C2H14N6O6P2Zn (Fdd2): theory against experiment

Volume. Calculations give 9.93 Å³/atom with r2SCAN+rVV10. Measurements give 10.20 Å³/atom (298 K, diffraction).